According to DFT-PBEsol, tetragonal AsBa<sub>2</sub>F<sub>2</sub>SbZn<sub>2</sub> in P4mm has a stiffness matrix element C44 of 23.87 GPa, a ν<sub>VRH</sub> of 0.294, an isotropic aggregate V<sub>P</sub> of 3.729 km s⁻¹, a transverse elastic wave velocity in the polycrystal of 2.013 km s⁻¹ and a Debye temperature Θ<sub>D</sub> from the average sound velocity of 238.8 K.
At the SevenNet-0+D3(BJ) (machine-learned potential) level, Hf4ZrS5Se5 in P3m1 shows a stiffness matrix element C44 of 13.22 GPa and a ν<sub>VRH</sub> of 0.262.
At the SevenNet-0 (machine-learned potential) level, tetragonal Ag<sub>4</sub>Co<sub>3</sub>Cu in P4/mmm shows a stiffness matrix element C44 of 33.32 GPa, a ν<sub>VRH</sub> of 0.367, an isotropic aggregate V<sub>P</sub> of 3.992 km s⁻¹, a transverse elastic wave velocity in the polycrystal of 1.829 km s⁻¹ and a Debye temperature Θ<sub>D</sub> from the average sound velocity of 250.8 K.
According to MACE-MPA-0 (machine-learned potential), trigonal Cd<sub>2</sub>Hg<sub>2</sub>SeTe<sub>3</sub> in P3m1 has a stiffness matrix element C44 of 10.41 GPa, a ν<sub>VRH</sub> of 0.343, an isotropic aggregate V<sub>P</sub> of 2.828 km s⁻¹, a transverse elastic wave velocity in the polycrystal of 1.383 km s⁻¹ and a Debye temperature Θ<sub>D</sub> from the average sound velocity of 140.8 K.
According to rev-vdW-DF2, NbAs in I41md (on the lattice of NbP) has a stiffness matrix element C44 of 91.61 GPa, a ν<sub>VRH</sub> of 0.317, an isotropic aggregate V<sub>P</sub> of 6.707 km s⁻¹, a transverse elastic wave velocity in the polycrystal of 3.474 km s⁻¹ and a Debye temperature Θ<sub>D</sub> from the average sound velocity of 458.6 K. In experiments on unstrained NbAs (Weyl semimetal phase, I41md), the Debye temperature is 450 K (single crystal, calorimetric, thermal relaxation calorimetry).
According to BEEF-vdW, RhCo2 in Fd-3m has a stiffness matrix element C44 of 93.18 GPa, a maximum local spin moment of 1.887 Bohr magnetons, a ν<sub>VRH</sub> of 0.312, an isotropic aggregate V<sub>P</sub> of 5.663 km s⁻¹, a transverse elastic wave velocity in the polycrystal of 2.962 km s⁻¹ and a Debye temperature Θ<sub>D</sub> from the average sound velocity of 426.1 K.
According to PET-MAD-S 1.6+D3(BJ) (machine-learned potential), tetragonal AuC<sub>4</sub>CuK<sub>2</sub> in P4/mmm has a stiffness matrix element C44 of 1.19 GPa and a ν<sub>VRH</sub> of 0.297.
According to PET-OMat-S (machine-learned potential), tetragonal Co<sub>2</sub>Si<sub>2</sub>V in I4/mmm (same cell size and shape as Co<sub>2</sub>ZrSi<sub>2</sub>) has a stiffness matrix element C44 of 33.41 GPa, a ν<sub>VRH</sub> of 0.315, an isotropic aggregate V<sub>P</sub> of 5.771 km s⁻¹, a transverse elastic wave velocity in the polycrystal of 3.001 km s⁻¹ and a Debye temperature Θ<sub>D</sub> from the average sound velocity of 419.2 K.
According to MACE-MPA-0 (machine-learned potential), DyInSe2 in R-3m has a stiffness matrix element C44 of 20.07 GPa, a ν<sub>VRH</sub> of 0.226, an isotropic aggregate V<sub>P</sub> of 3.138 km s⁻¹, a transverse elastic wave velocity in the polycrystal of 1.867 km s⁻¹ and a Debye temperature Θ<sub>D</sub> from the average sound velocity of 199.7 K.
At the PET-OMat-S (machine-learned potential) level, rhombohedral Cd<sub>3</sub>MgSe<sub>5</sub>Sn in R3m shows a stiffness matrix element C44 of 27.02 GPa, a ν<sub>VRH</sub> of 0.294, an isotropic aggregate V<sub>P</sub> of 3.902 km s⁻¹, a transverse elastic wave velocity in the polycrystal of 2.107 km s⁻¹ and a Debye temperature Θ<sub>D</sub> from the average sound velocity of 242.6 K.
According to PET-OMat-S (machine-learned potential), TaCo2In in P4/mmm has a stiffness matrix element C44 of 59.68 GPa, a ν<sub>VRH</sub> of 0.340, an isotropic aggregate V<sub>P</sub> of 4.328 km s⁻¹, a transverse elastic wave velocity in the polycrystal of 2.133 km s⁻¹ and a Debye temperature Θ<sub>D</sub> from the average sound velocity of 288.9 K.
At the PET-OMat-S (machine-learned potential) level, tetragonal Al<sub>2</sub>CoFeIr<sub>2</sub>Mn<sub>2</sub> in P-4m2 shows a stiffness matrix element C44 of 133.4 GPa, a ν<sub>VRH</sub> of 0.293, an isotropic aggregate V<sub>P</sub> of 5.476 km s⁻¹, a transverse elastic wave velocity in the polycrystal of 2.964 km s⁻¹ and a Debye temperature Θ<sub>D</sub> from the average sound velocity of 421.5 K.
According to PET-MAD-S 1.6 (machine-learned potential), Rb2Cd2SbBi in P4mm (on the lattice of Rb2Cd2AsBi) has a stiffness matrix element C44 of 8.71 GPa, a ν<sub>VRH</sub> of 0.301, an isotropic aggregate V<sub>P</sub> of 2.750 km s⁻¹, a transverse elastic wave velocity in the polycrystal of 1.466 km s⁻¹ and a Debye temperature Θ<sub>D</sub> from the average sound velocity of 152.4 K.
At the PET-OMat-S (machine-learned potential) level, tetragonal Ag<sub>4</sub>CoCu<sub>4</sub> in I4/mmm (remark: not the ground state) shows a stiffness matrix element C44 of 55.09 GPa, a ν<sub>VRH</sub> of 0.385, an isotropic aggregate V<sub>P</sub> of 3.923 km s⁻¹, a transverse elastic wave velocity in the polycrystal of 1.694 km s⁻¹ and a Debye temperature Θ<sub>D</sub> from the average sound velocity of 233.8 K.
According to PET-OMat-S (machine-learned potential), tetragonal CGa<sub>2</sub>S in P-4m2 has a stiffness matrix element C44 of 68.52 GPa, a ν<sub>VRH</sub> of 0.234, an isotropic aggregate V<sub>P</sub> of 6.234 km s⁻¹, a transverse elastic wave velocity in the polycrystal of 3.672 km s⁻¹ and a Debye temperature Θ<sub>D</sub> from the average sound velocity of 478.6 K.
According to hybrid DFT (HSE06), cubic PdRuSb in F-43m has a stiffness matrix element C44 of 57.53 GPa, a ν<sub>VRH</sub> of 0.346, an isotropic aggregate V<sub>P</sub> of 4.952 km s⁻¹, a transverse elastic wave velocity in the polycrystal of 2.402 km s⁻¹ and a Debye temperature Θ<sub>D</sub> from the average sound velocity of 305.8 K.
According to PET-OMat-S (machine-learned potential), rhombohedral Al<sub>7</sub>As<sub>3</sub>P<sub>2</sub>Sb<sub>2</sub> in R3m has a stiffness matrix element C44 of 31.79 GPa, a ν<sub>VRH</sub> of 0.261, a Vickers hardness (empirical model) of 5.391 GPa, an isotropic aggregate V<sub>P</sub> of 5.633 km s⁻¹, a transverse elastic wave velocity in the polycrystal of 3.202 km s⁻¹ and a Debye temperature Θ<sub>D</sub> from the average sound velocity of 364.9 K.
At the EAM (force field) level, CoAu4Cu5 in P3m1 shows a stiffness matrix element C44 of 26.94 GPa, a ν<sub>VRH</sub> of 0.405, an isotropic aggregate V<sub>P</sub> of 3.677 km s⁻¹, a transverse elastic wave velocity in the polycrystal of 1.471 km s⁻¹ and a Debye temperature Θ<sub>D</sub> from the average sound velocity of 204.6 K.
According to PET-OMat-S (machine-learned potential), tetragonal As<sub>3</sub>FeLa<sub>2</sub>Rh<sub>4</sub> in P-4m2 has a stiffness matrix element C44 of 61.71 GPa, a ν<sub>VRH</sub> of 0.327, an isotropic aggregate V<sub>P</sub> of 4.806 km s⁻¹, a transverse elastic wave velocity in the polycrystal of 2.440 km s⁻¹ and a Debye temperature Θ<sub>D</sub> from the average sound velocity of 308.0 K.
At the PET-OMAD-S (machine-learned potential) level, trigonal C<sub>8</sub>Hf<sub>3</sub>Si<sub>5</sub> in P3m1 shows a stiffness matrix element C44 of 18.15 GPa and a ν<sub>VRH</sub> of 0.358.
At the PET-MAD-S 1.6 (machine-learned potential) level, tetragonal AgK<sub>5</sub>O<sub>2</sub>Po in P4/mmm shows a stiffness matrix element C44 of 6.97 GPa, a ν<sub>VRH</sub> of 0.304, an isotropic aggregate V<sub>P</sub> of 3.361 km s⁻¹, a transverse elastic wave velocity in the polycrystal of 1.782 km s⁻¹ and a Debye temperature Θ<sub>D</sub> from the average sound velocity of 190.3 K.
At the DFT-PBEsol level, trigonal Hg<sub>2</sub>MgSeTe<sub>2</sub> in P3m1 shows a stiffness matrix element C44 of 11.34 GPa, a ν<sub>VRH</sub> of 0.358, an isotropic aggregate V<sub>P</sub> of 2.999 km s⁻¹, a transverse elastic wave velocity in the polycrystal of 1.412 km s⁻¹ and a Debye temperature Θ<sub>D</sub> from the average sound velocity of 149.1 K.
According to SevenNet-0 (machine-learned potential), tetragonal Hf<sub>2</sub>La<sub>2</sub>O<sub>5</sub>Se<sub>2</sub> in I4/mmm has a stiffness matrix element C44 of 28.52 GPa, a ν<sub>VRH</sub> of 0.306, an isotropic aggregate V<sub>P</sub> of 4.533 km s⁻¹, a transverse elastic wave velocity in the polycrystal of 2.396 km s⁻¹ and a Debye temperature Θ<sub>D</sub> from the average sound velocity of 301.0 K.
At the PET-OMat-S (machine-learned potential) level, NaScTe2 in R-3m shows a stiffness matrix element C44 of 16.63 GPa, a ν<sub>VRH</sub> of 0.257, an isotropic aggregate V<sub>P</sub> of 3.527 km s⁻¹, a transverse elastic wave velocity in the polycrystal of 2.017 km s⁻¹ and a Debye temperature Θ<sub>D</sub> from the average sound velocity of 216.1 K.